First-principles data

| formula | symmetry | system | theory | remark | result | expt. |
|---|---|---|---|---|---|---|
| rhombohedral CO$_2$ (carbon dioxide) | R32 | - | HSE06@PBE | - | theoretical VBM–CBM gap 8.2 eV | - |
| orthorhombic Lu$_5$Fe$_2$B$_2$C$_5$ | Cmmm | - | DFT (PBE) | - | net magnetic moment μ 0.0 μ_B/atom | - |
| monoclinic CdZn$_3$SO$_3$ | Pm | +1.5% (001) biaxial strain | PET-OMat-S (machine-learned potential) | - | strain-induced change in total energy 1.853 meV atom⁻¹; average in-plane stress (tensile positive) 1.356 GPa | - |
| monoclinic Mg$_2$CdCaSe$_4$ | Cm | +3% (001) biaxial strain | PBE+D3(BJ) | - | reciprocal of the direction-averaged inverse hole effective mass 0.737 m0 | - |
| NbAg | Pm-3m | - | DFT (PBE) | - | DOS near E$_F$ (about ±0.2 eV) 0.854 states/eV per atom; avg. Fermi velocity v$_F$ 3.527 10⁵ m/s; energy difference ΔE with respect to the Cmmm phase 280.6 meV atom⁻¹ | - |
| tetragonal Na$_2$Zn$_2$O$_3$ | P4$_3$2$_1$2 | -1% (100) biaxial strain | r2SCAN meta-GGA | - | reciprocal of the direction-averaged inverse hole effective mass 1.055 m0; strain-induced change in total energy 0.818 meV atom⁻¹; average in-plane stress (tensile positive) -1.337 GPa | - |
| MnIr3 | P63/mmc | - | DFT (PBEsol) | not the ground state | DOS near E$_F$ (about ±0.2 eV) 0.976 states/eV per atom; spin polarisation of the electronic states near the Fermi level 46.32 %; largest local spin magnetic moment μ$_{spin}$ 1.947 μB | - |
| rhombohedral Sc$_6$InN$_7$ | R$\bar{3}$m | at 2 GPa | DFT (PBEsol) | - | cell parameter a 3.178 Å; c lattice constant 54.17 Å; density 5.073 g/cm³; mean nearest-neighbour (NN) spacing 2.235 Å; min. Sc–1NN distance 2.213 Å; longest Sc–X distance (X = first-shell neighbor) 2.242 Å | - |
| tetragonal H$_2$O (water) | P4$_2$nm | - | DFT-LDA | doubtful: it includes the strain energy of another functional's geometry | energy difference ΔE with respect to the I41/amd phase 4.41 meV atom⁻¹ | - |
| trigonal HgSiNP | P3m1 | +1.5% uniaxial deformation along [11$\bar{2}$0] | DFT (PBE) | - | strain-induced change in total energy 1.345 meV atom⁻¹; σ (uniaxial, tension positive) 1.675 GPa | - |
| rhombohedral Ta$_2$MoCo$_9$ | R$\bar{3}$m | +1.6% uniaxial deformation along [0001] | EAM (force field) | - | volume 12 Å3/atom | - |
| In2AsAl2N5 | R3m | - | PET-OMat-S (machine-learned potential) | without LO-TO splitting | top zone-centre optical mode 699 cm⁻¹ | - |
| 9R metallic lithium | - | - | DFT-LDA | - | DOS near E$_F$ (about ±0.2 eV) 0.502 states/eV per atom; avg. Fermi velocity v$_F$ 7.567 10⁵ m/s | - |
| rhombohedral Fe$_3$AlO$_6$ | R3 | - | SevenNet-l3i5 (machine-learned potential) | - | elastic modulus C$_{44}$ 85.22 GPa; Poisson's ratio from the Hill-averaged bulk and shear moduli 0.210; longitudinal acoustic velocity (polycrystalline average) 7.101 km/s; transverse sound velocity v$_t$ of the polycrystalline aggregate 4.303 km/s; elastic-constant Debye temperature T$_D$ 655.7 K | - |
| hexagonal W$_2$S$_3$Te | P$\bar{6}$m2 | P3m1 ordering, 15% unlike pairs | r2SCAN meta-GGA | doubtful: it includes the strain energy of another functional's geometry | total energy with respect to the P3m1 configuration with 20% unlike-atom pairs 5.351 meV atom⁻¹ | - |
| Sc2In3GaN6 | P4mm | +2.4% uniaxial strain along [001] | DFT (PBE) | - | ⟨ε$_⊥$⟩ -0.642 % | - |
| La2YAl3O9 | P-3m1 | - | DFT (PBE) | - | theoretical VBM–CBM gap 3.2 eV | - |
| monoclinic Cd$_2$Si$_2$Sb$_3$I$_3$ | Cm | lattice parameters set to Cd$_2$Si$_2$As$_3$I$_3$ values | rev-vdW-DF2 | - | DOS near E$_F$ (about ±0.2 eV) 0.392 states/eV per atom | - |
| WSSe | - | sheet, +3% uniaxial strain in its plane, at right angles to a shortest lattice vector, other dimensions held | Stillinger-Weber (force field) | - | strain-induced change in total energy 10.37 meV atom⁻¹; uniaxial stress (tension positive) 3.646 N/m | - |
| monoclinic MgGeO$_2$ | C2/m | - | HSE06@PBE | - | theoretical VBM–CBM gap 3.4 eV | - |
| TaNb2P3 | Fdd2 | +4.5% shear strain between [010] and [001] | DFT (PBE) | - | theoretical VBM–CBM gap 0.0 eV | - |
| monoclinic AuCu$_3$Sb$_4$ | P2/m | - | r2SCAN meta-GGA | - | DOS near E$_F$ (about ±0.2 eV) 0.402 states/eV per atom | - |
| Hf5Mn2Bi | I4/mcm | - | DFT (PBE) | - | largest local spin magnetic moment μ$_{spin}$ 0.880 μB | - |
| β-germanium(IV) nitride | P6$_3$/m | relaxed from P63 | DFT (PBE) | - | energy difference ΔE with respect to the P63/m phase 0.03 meV atom⁻¹ | - |
| ideal beta-cristobalite germanium oxide | - | lattice parameters set to TiO$_2$ values | DFT-LDA | - | mean nearest-neighbour (NN) spacing 1.795 Å; average Ge-site bond length (4 nearest neighbors) 1.795 Å | - |
| B20 cobalt monosilicide | P2$_1$3 | -3% (001) biaxial strain | PET-MAD-S 1.6 (machine-learned potential) | without LO-TO splitting | top zone-centre optical mode 481 cm⁻¹ | unstrained CoSi (P213): highest zone-centre phonon = 420 cm⁻¹ (single crystal, infrared reflectivity) |
| trigonal ScCu$_2$InO$_4$ | P$\bar{3}$m1 | - | DFT (PBE) | - | lowest zone-centre optic mode frequency (negative when imaginary) 45.03 cm⁻¹ | - |
| hexagonal close-packed titanium | - | - | MACE-MPA-0 (machine-learned potential) | without LO-TO splitting | top zone-centre optical mode 115 cm⁻¹ | - |
| TaAs | I41md | - | SevenNet-l3i5 (machine-learned potential) | - | elastic modulus C$_{44}$ 72.47 GPa; Poisson's ratio from the Hill-averaged bulk and shear moduli 0.330; longitudinal acoustic velocity (polycrystalline average) 4.877 km/s; transverse sound velocity v$_t$ of the polycrystalline aggregate 2.455 km/s; elastic-constant Debye temperature T$_D$ 314.6 K | - |
| tetragonal BeCuO$_2$ | I$\bar{4}$2d | - | MACE-MPA-0 (machine-learned potential) | - | compression modulus 150 GPa | - |
| Cs4SnS4 | P-43m | +1.2% biaxial strain in the (001) plane | DFT (PBEsol) | without LO-TO splitting | top zone-centre optical mode 319 cm⁻¹ | - |
| tetragonal HfZrGe$_2$O$_8$ | I$\bar{4}$ | -3% uniaxial deformation along [001] | DFT (PBEsol) | - | theoretical direct band gap 4.035 eV | - |